crystal & space group & case & experiment & theory & computed electronic band gap [eV] \\
\hline
Al7As4Sb3 & R3m & +1% biaxial strain in the (0001) plane, other dimensions held & Al7As4Sb3 (alloy, F-43m): band gap 1.64 eV (film, photocurrent spectrum) & DFT (LDA) & 0.67 \\